Cu$_{2}$PbO$_{2}$ (C2/c, monoclinic) (-2.25% (010) biaxial strain, out-of-plane dimension fixed) was studied in SCAN, where its calculated band gap equals 0.62 eV. When unstrained Cu2PbO2 (C2/c) is measured, the band gap is 1.7 eV (powder, optical measurement).